DFT results

## full-Heusler MnFe2Si
DFT (r2SCAN) results
E_form: -0.18 eV/atom

## W3UN6 [P63/mcm, hexagonal]
DFT (r2SCAN) results
E_form: -0.98 eV/atom

## SrNb2O6 [P-31m]
DFT (r2SCAN) results
E_form: -3.10 eV/atom

## Mo3KTe3 [P63/m, hexagonal]
DFT (r2SCAN) results
E_form: -0.59 eV/atom

## kesterite SnCdAg2Se4
r2SCAN+rVV10 results
E_form: -0.39 eV/atom
lab value: SnCdAg2Se4 (orthorhombic, Cmc21): formation enthalpy -300.8 kJ/mol (298 K, EMF)

## Sr2AlSbO6 [Cmcm]
DFT (r2SCAN) results
E_form: -2.76 eV/atom

## magnesium ferrite [P-3m1, trigonal]
r2SCAN+rVV10 results
E_form: -2.01 eV/atom
lab value: MgFe2O4 (alloy, Fd-3m): formation enthalpy -1441 kJ/mol (298.15 K, assessed experimental thermochemistry)

## PbGaBaH [P3m1, trigonal]
hybrid DFT (HSE06) results
E_form: -0.51 eV/atom

## Na2HgSnS4 [Pmn21]
DFT (r2SCAN) results
E_form: -0.79 eV/atom

## C3NCl [P21/m]
r2SCAN+D4 results
E_form: 0.68 eV/atom

## BeGeN2 [Pna21, orthorhombic]
DFT (r2SCAN) results
E_form: -0.73 eV/atom

## RbGd2F7 [C2/c]
DFT (PBE) results
E_form: -3.80 eV/atom